{"formula": "Cu: the Cu(111) surface with 1 F and 2 S added, structure a57ff9", "xc": "Our DFT code (PBEsol)", "energy relative to the starting structure [eV]": 0.03}
{"formula": "Ga-doped Ge with a doping level of 10^19.23 cm⁻³ and a growth temperature of 900 °C", "xc": "Our DFT code (r²SCAN)", "log₁₀ of the valence-band hole concentration in cm⁻³": 19.23, "log10 concentration at the solubility limit (at./cm³)": 20.94}
{"formula": "ZrGeSb", "sg": "P4/nmm", "case": "(001) slab", "xc": "PBE", "electron work function [eV]": 4.7}
{"formula": "Pb2CdTeO6", "sg": "P21/c", "experiment": "Pb2CdTeO6 (monoclinic): density = 8.932 g/cm³ (calculated from X-ray cell)", "xc": "r2SCAN", "mass per unit volume [g/cc]": 8.80, "energy above the convex hull of competing phases [meV per atom]": 15, "cohesive energy Ec [eV atom⁻¹]": 3.87}
{"formula": "10 nm Ga17In19N36 film with Li–O defect complexes", "xc": "VASP (PBE+U)", "trap energy ET − EV [eV]": 0.6689, "common logarithm of the Shockley–Read–Hall recombination lifetime [s]": -9.22, "internal quantum efficiency η_int at J = 1000 A·cm⁻² [%]": 1.30}
{"formula": "La3PtGe2", "sg": "Pnma", "xc": "r2SCAN", "mass per unit volume [g/cc]": 7.69, "cohesive energy Ec [eV atom⁻¹]": 5.25}
{"formula": "CaPb2", "sg": "I41/amd", "xc": "r2SCAN", "average volume per atom [Å³/atom]": 30}
{"formula": "PbTi2SnO6", "sg": "C2/m", "xc": "r²SCAN+rVV10", "mass per unit volume [g/cc]": 6.03, "energy above the convex hull of competing phases [meV per atom]": 41, "cohesive energy Ec [eV atom⁻¹]": 5.92}
{"formula": "Si: the Si(001) surface with 1 C, 1 Ge and 1 H added, structure 6aadfc", "xc": "Our DFT code (PBEsol)", "energy relative to the starting structure [eV]": -4.12}
{"formula": "LuTaO4", "sg": "I41/a", "xc": "r2SCAN", "formation energy [eV atom⁻¹]": -3.5}
{"formula": "PbCu2O2", "sg": "C2/c", "xc": "r2SCAN", "mass per unit volume [g/cc]": 8.09, "energy above the convex hull of competing phases [meV per atom]": 11, "cohesive energy Ec [eV atom⁻¹]": 4.05}
{"formula": "MoS2, doped with 10^20.7 cm⁻³ Ta, grown at 1100 °C with anion share 0.8", "xc": "VASP (PBEsol)", "log₁₀ of the valence-band hole concentration in cm⁻³": 20.70, "chemical potential excess over saturation [eV]": -0.276}
{"formula": "LaCo2Ge2", "sg": "I4/mmm", "xc": "r2SCAN", "mass per unit volume [g/cc]": 7.70, "energy above the convex hull of competing phases [meV per atom]": -19, "cohesive energy Ec [eV atom⁻¹]": 4.77, "total density of states (TDOS) at EF [per eV per atom]": 0.64}
{"formula": "lizardite (Mg3Si2O5(OH)4)", "sg": "P31m", "experiment": "volume = 9.95 Å³/atom (293 K, diffraction)", "xc": "r2SCAN", "average volume per atom [Å³/atom]": 10}
{"formula": "Si with 5.7×10¹⁴ cm⁻³ As at +0.08% strain", "xc": "VASP (r²SCAN)", "remark": "the next with an even envelope", "energy separation to the next level [meV]": 8.52}
{"formula": "sulvanite Cu3NbTe4", "sg": "P-43m", "xc": "HSE06", "theoretical min. direct gap [eV]": 2.02}
{"formula": "GaSb, doped with 10^19 cm⁻³ Zn, grown at 700 °C with anion share 1", "xc": "VASP (PBEsol with hybrid band edges)", "remark": "in holes, at the solubility limit", "log10 of the maximum achievable doping in cm⁻³": 20.49}
{"formula": "Mg2Mo3O8", "sg": "R3m", "xc": "r2SCAN", "theoretical Eg [eV]": 1.6}
{"formula": "MoC/HfO2 (2.2 nm)/SiO2 (0.5 nm) with 1 C and 2 N in the oxygen plane", "xc": "PBEsol rigid separation", "W_sep [J/m^2]": 7.49}
{"formula": "Cu4ZrS4", "sg": "I-42m", "xc": "r²SCAN+rVV10", "average volume per atom [Å³/atom]": 18}
{"formula": "CsPt2B2", "sg": "I4/mmm", "case": "(001) surface", "xc": "r²SCAN+rVV10", "electron work function [eV]": 1.7}
{"formula": "Cs2Ge2O3", "sg": "I213", "xc": "r2SCAN", "theoretical min. direct gap [eV]": 1.93}
{"formula": "Rh", "case": "(111) slab", "experiment": "work function = 5.4 eV (fcc, (111) face)", "xc": "PBE", "electron work function [eV]": 5.1}
{"formula": "ZnTe, doped with 10^19.42 cm⁻³ P, grown at 600 °C with anion share 0.3", "xc": "Our DFT code (r²SCAN)", "remark": "an upper limit", "log10 of the compensating charge density in cm⁻³": 12}
{"formula": "ZrBi", "sg": "Cmcm", "case": "(010) surface", "xc": "RPBE", "RPBE adsorption energy of H [eV]": -0.77}
{"formula": "Li4Re4O8BrF15", "sg": "Pm", "xc": "r²SCAN+rVV10", "net magnetic moment μ [Bohr magnetons per atom]": 0.0}
{"formula": "YBS3", "sg": "Pna21", "xc": "r²SCAN+rVV10", "average volume per atom [Å³/atom]": 19}
{"formula": "B2 AuZn", "sg": "Pm-3m", "case": "(110) slab", "xc": "r2SCAN", "electron work function [eV]": 4.8}
{"formula": "WB2P4", "sg": "P63mc", "xc": "r2SCAN", "average volume per atom [Å³/atom]": 14}
{"formula": "scheelite-type BaWO4", "experiment": "formation enthalpy = -1703 kJ/mol (298 K)", "xc": "r2SCAN", "formation energy [eV atom⁻¹]": -2.9}
{"formula": "Cr2N", "sg": "P-31m", "case": "compare: mixture", "experiment": "volume = 9.97 Å³/atom (diffraction), formation enthalpy = -125.5 kJ/mol (hexagonal, 298 K)", "xc": "LDA", "V0 (LDA) [Å³/atom]": 9.12, "formation energy in the local density approximation [eV atom⁻¹]": -0.682, "LDA max. site moment [Bohr magnetons]": 0.00}
{"formula": "niobium-doped WS2 containing 10 mol% MoS2, with a dopant concentration of 10^20.55 cm⁻³, after growth in 10^−2 bar of hydrogen at 800 °C and anion share 0.85 followed by annealing at 500 °C", "xc": "Our DFT code (r²SCAN)", "remark": "hydrogen from H2 or its compound with the anion, whichever gives it the lower chemical potential", "log₁₀ of the valence-band hole concentration in cm⁻³": 20.55, "acceptor ionization energy [eV]": 0.109, "chemical potential excess over saturation [eV]": -0.0866}